Computed values

PBE predicts that YFeSi (space group P4/nmm) has a computed electronic band gap of 0.0 eV. r2SCAN gives Au3Al (space group Pm-3m) a compression modulus of 152 GPa. r2SCAN predicts that Cs5CoCl5F3 (space group P4mm) has a ρ of 4.08 g cm⁻³, an energy relative to competing phases of 43 meV/atom and an E_coh per atom of 3.45 eV per atom. r2SCAN+U predicts that Tl7Ni2F11 (space group Cmmm) has a V/N of 18 Å³ per atom. r2SCANh predicts that CaThH6 (space group P4/mmm) has a heat of formation of -0.6 eV per atom. r2SCAN+rVV10 gives CsYRh2Te6 (space group P-31m) a V/N of 35 Å³ per atom. PBE gives CsB3O5 (space group Fdd2) a V/N of 15 Å³ per atom. Measurements on CsB3O5 (P212121) find a volume of 13.49 Å³/atom (diffraction). r2SCAN+rVV10 predicts that TlF3 (space group C2) (no spin) has a V/N of 12 Å³ per atom. Experimentally, TlF3 (Pnma) has a volume of 12.40 Å³/atom (diffraction).